Simulation summary

At the evGW0@r2SCAN level, B-Nb2O5 shows a calculated minimum direct band gap of 4.378 eV. As measured, Nb2O5 (orthorhombic T-phase, Pbam) has a band gap of 3.42 eV (powder, UV-vis spectroscopy).